Q: What does an optimally tuned hybrid with spin-orbit coupling give for Ba1 Cu1 F1 Se1 [P4/nmm]?
A: The computed electronic band gap is 2.90 eV.
In the lab, Ba1 Cu1 F1 Se1 (P4/nmm) shows an optical gap of 3.0 eV (at about 300 K).

Task: estimate the r2SCAN+rVV10 result for H1 La2 O1 Pb1 [I-4m2].
Answer: rigidity modulus 33 GPa and Young modulus 86 GPa

Q: What does r²SCAN give for Ra3La4O9 [Cc]?
A: The rigidity modulus is 31 GPa and the Young modulus is 79 GPa.

Q: What does r2SCAN+rVV10 give for thallium terbium telluride (TlTb5Te4) [I4/m] (remark: 4f moments left out)?
A: The net magnetic moment μ is 0.00 μB/atom.

Task: estimate the PBEsol result for β-Mn-type Mo3Al2C.
Answer: incompressibility 235 GPa
Measurements on Mo3Al2C (P4132) find a bulk modulus of 221.5 GPa (293 K, synchrotron powder XRD in a diamond anvil cell).

Task: estimate the r²SCAN result for Dy3Au3Bi4 [I-43d].
Answer: formation energy from the elements -0.75 eV atom⁻¹

Task: estimate the r²SCAN result for Fe2Co13 intermetallic [P-1].
Answer: rigidity modulus 81 GPa and Young modulus 214 GPa

Task: estimate the r²SCAN result for As2 Cd1 Ge1 K1 [P-1].
Answer: rigidity modulus 16 GPa and Young modulus 40 GPa

Q: What does r²SCAN give for La2Ir2Ga [Cmce]?
A: The volume is 22.2 Å³/atom.

Task: estimate the HSE06 result for CuGeAsSe [Pmn21].
Answer: volume 22.0 Å³/atom

Task: estimate the HSE06 result for half-Heusler NbRuSb [F-43m].
Answer: computed Eg^dir 2.33 eV

Task: estimate the r2SCAN+rVV10 result for α-NaAlO2 (10-14).
Answer: E_surf 1.04 J/m^2

Q: What does PBEsol give for interstitial nitrogen (N_i) in hafnium germanide (HfGe) [Pnma]?
A: The N–host binding energy for a single guest atom is -0.14 eV, the effective volume of one added nitrogen atom is 8.9 Å3 and the change in total cell magnetisation on addition of one nitrogen atom is 0.00 μB.

Q: What does r2SCAN+rVV10 give for C1 N1 Ti2 [R-3m]?
A: The formation energy from the elements is -1.55 eV atom⁻¹.

Q: What does r2SCAN+rVV10 give for In31 Pd1 Se32 Te16 (11-1) [P1]?
A: The E_surf is 0.42 J/m^2.

Task: estimate the r2SCAN+rVV10 result for interstitial carbon (C_i) in indium telluride (In2Te) [P-3m1].
Answer: C–host binding energy for a single guest atom -3.05 eV, effective volume of one added carbon atom 9.0 Å3 and change in total cell magnetisation on addition of one carbon atom 0.00 μB